{"formula": "Ga2AlPSb2", "sg": "Cm", "xc": "DD-RSH-CAM", "computed max. energy gap near EF [eV]": 1.167, "computed occupied-unoccupied gap [eV]": 1.167}
{"formula": "InGaSe2", "sg": "Pmma", "case": "Tl_{In}, 1 in every 8 substituted", "xc": "HSE06+D3(BJ)", "computed max. energy gap near EF [eV]": 1.348, "computed occupied-unoccupied gap [eV]": 1.348}
{"formula": "CdZn2O3", "sg": "Cc", "xc": "DD-PBE0", "computed max. energy gap near EF [eV]": 1.747, "computed occupied-unoccupied gap [eV]": 1.747}
{"formula": "GeS2", "sg": "Fdd2", "case": "Cd_{Ge} (site 1 of 2), 1 in every 12 substituted", "expt.": "undoped GeS2 (phase not stated): band gap 3.4 eV", "xc": "r2SCAN", "computed max. energy gap near EF [eV]": 2.155, "computed occupied-unoccupied gap [eV]": 2.155}
{"formula": "KBiSTe", "sg": "R3m", "case": "I_{Te}, 1 in every 7 substituted", "xc": "r2SCAN+D4", "computed max. energy gap near EF [eV]": 1.680, "computed occupied-unoccupied gap [eV]": 0.000}
{"formula": "In2SiO5", "sg": "P-1", "case": "neutral Vac_{Si} (site 1 of 2), 32-atom supercell", "xc": "DD-r2SCANH", "computed max. energy gap near EF [eV]": 4.749, "computed occupied-unoccupied gap [eV]": 4.749, "net spin magnetic moment per cell [μB]": 4, "max. atomic spin moment ms [μB]": 0.935}
{"formula": "Bi2Ge3O9", "sg": "P6_3/m", "case": "Be_{Bi}, 1 in every 4 substituted", "xc": "DSH", "remark": "doubtful: the moment doesn't fit the electron count, so bands are partly filled on this k-mesh", "computed max. energy gap near EF [eV]": 5.130, "computed occupied-unoccupied gap [eV]": 0.000, "net spin magnetic moment per cell [μB]": 0.500, "max. atomic spin moment ms [μB]": 0.093}
{"formula": "InSbSe3", "case": "neutral Vac_{Se} (next to 1 In and 2 Sb) in a sheet, 20-atom supercell", "xc": "HSEsol", "remark": "doubtful", "computed max. energy gap near EF [eV]": 0.390}
{"formula": "MgCd3Zn2O6", "sg": "Cm", "case": "Hg_{Cd} (site 1 of 3), 1 in every 6 substituted", "xc": "HSE06", "computed max. energy gap near EF [eV]": 1.623, "computed occupied-unoccupied gap [eV]": 1.623}
{"formula": "antiperovskite Ca3SnO", "sg": "Pm-3m", "case": "Cu_{Ca}, 1 in every 21 substituted", "xc": "HSE06", "computed max. energy gap near EF [eV]": 0.370, "computed occupied-unoccupied gap [eV]": 0.000}
{"formula": "MgZn2WN4", "sg": "I-42m", "xc": "HSE06", "computed max. energy gap near EF [eV]": 3.632, "computed occupied-unoccupied gap [eV]": 3.632}
{"formula": "Cs2PtSSe", "sg": "Imm2", "case": "Rb_{Cs}, doped with 6.25% rubidium", "xc": "HSE06", "computed max. energy gap near EF [eV]": 2.128, "computed occupied-unoccupied gap [eV]": 2.128}
{"formula": "GaS", "sg": "R-3m", "case": "Te_{S}, 1 in every 26 substituted", "expt.": "GaS (3-layer polytype, R-3m): band gap 2.55 eV (film, room-temperature photoluminescence)", "xc": "HSE06+D3(BJ)", "computed max. energy gap near EF [eV]": 2.434, "computed occupied-unoccupied gap [eV]": 2.434}
{"formula": "Bi4V2O11", "sg": "P-1", "case": "As_{Bi} (site 2 of 2), 1 in every 8 substituted", "xc": "r2SCAN+rVV10", "computed max. energy gap near EF [eV]": 2.472, "computed occupied-unoccupied gap [eV]": 2.472}
{"formula": "CaMgRuH6", "sg": "F-43m", "case": "Sc_{Mg}, 1 in every 8 substituted", "xc": "r2SCAN", "computed max. energy gap near EF [eV]": 2.938, "computed occupied-unoccupied gap [eV]": 0.000}
{"formula": "Te3Se8IO3", "sg": "P1", "case": "long dopant–dopant distance", "xc": "r2SCAN", "computed max. energy gap near EF [eV]": 0.693, "computed occupied-unoccupied gap [eV]": 0.693}
{"formula": "trirutile MgTa2O6", "case": "Fe_{Mg}, 1 in every 4 substituted", "expt.": "MgTa2O6 (P42/mnm): optical gap 4.28 eV (at an unstated temperature, from the absorption edge in transmission, on a single crystal)", "xc": "HLE16", "computed max. energy gap near EF [eV]": 1.893, "computed occupied-unoccupied gap [eV]": 0.596}
{"formula": "Ba2ZnBi2", "sg": "C2/c", "case": "In_{Zn}, 1 in every 6 substituted", "xc": "HSE06", "computed max. energy gap near EF [eV]": 0.376, "computed occupied-unoccupied gap [eV]": 0.000}
{"formula": "Rb2Li2ThO4", "sg": "C2/m", "xc": "DSH", "computed max. energy gap near EF [eV]": 6.904, "computed occupied-unoccupied gap [eV]": 6.904}
{"formula": "rock-salt YN", "sg": "Fm-3m", "case": "Cr substituting for Y, 1 in 16", "expt.": "undoped YN (Fm-3m): band gap 1.5 eV", "xc": "HSE06", "computed max. energy gap near EF [eV]": 1.089, "computed occupied-unoccupied gap [eV]": 1.089, "net spin magnetic moment per cell [μB]": 3, "max. atomic spin moment ms [μB]": 2.806}
{"formula": "Al7P4As3", "sg": "P1", "case": "neutral As-on-P antisite (site 1 of 2), 28-atom cell", "xc": "evGW@r2SCAN", "computed max. energy gap near EF [eV]": 2.246, "computed occupied-unoccupied gap [eV]": 2.246}
{"formula": "La2H2Cl3I", "sg": "P3m1", "case": "neutral La interstitial, 32-atom cell", "xc": "HSE12s", "remark": "doubtful: the cells may differ in a second way, such as a distortion that only some of them made, so their differences needn't come from the stated change", "computed max. energy gap near EF [eV]": 3.592}
{"formula": "Mg2HgZn5S8", "sg": "P3m1", "case": "Br substituting for S (site 3 of 8), 1 in 24", "xc": "HSE06", "computed max. energy gap near EF [eV]": 1.377, "computed occupied-unoccupied gap [eV]": 0.000}
{"formula": "RbSb2Se4", "sg": "P-1", "case": "As_{Se} (site 3 of 4), 1 in every 24 substituted", "xc": "r2SCAN+D3(BJ)-ATM", "computed max. energy gap near EF [eV]": 1.201, "computed occupied-unoccupied gap [eV]": 0.000}
{"formula": "Ba4Ta2O9", "sg": "P6_3/m", "case": "Ag_{Ta}, 1 in every 4 substituted", "xc": "BLYP", "computed max. energy gap near EF [eV]": 2.716, "computed occupied-unoccupied gap [eV]": 1.470}
{"formula": "Mg3BN3", "sg": "P6_3/mmc", "case": "As_{B}, 1 in every 8 substituted", "xc": "r2SCAN", "computed max. energy gap near EF [eV]": 1.075, "computed occupied-unoccupied gap [eV]": 1.075}
{"formula": "Pt6BSi17P12", "sg": "P1", "xc": "HSE06", "computed max. energy gap near EF [eV]": 0.891, "computed occupied-unoccupied gap [eV]": 0.000}
{"formula": "wurtzite MgTe", "sg": "P63mc", "expt.": "band gap 3.49 eV (β, wurtzite, direct)", "xc": "r2SCANh", "computed max. energy gap near EF [eV]": 3.611, "computed occupied-unoccupied gap [eV]": 3.611}
{"formula": "delafossite YCuO2", "sg": "R-3m", "case": "Lu_{Y}, 1 in every 7 substituted", "expt.": "undoped YCuO2 (phase not stated): optical gap 3.5 eV", "xc": "DD-r2SCANH", "computed max. energy gap near EF [eV]": 4.488, "computed occupied-unoccupied gap [eV]": 4.488}
{"formula": "rhombohedral BaBiO3", "sg": "R-3", "case": "Mg_{Bi} (site 1 of 2), doped with 25% magnesium", "xc": "BEEF-vdW", "computed max. energy gap near EF [eV]": 1.008, "computed occupied-unoccupied gap [eV]": 0.000}
{"formula": "Zr3S2Se3Te", "case": "neutral Zr vacancy (next to 1 S, 4 Se and 1 Te) in a sheet, 27-atom cell", "xc": "HSE06", "computed max. energy gap near EF [eV]": 1.600, "computed occupied-unoccupied gap [eV]": 1.600}
{"formula": "InAl3P4", "sg": "Pc", "xc": "TPSS", "computed max. energy gap near EF [eV]": 1.944, "computed occupied-unoccupied gap [eV]": 1.944}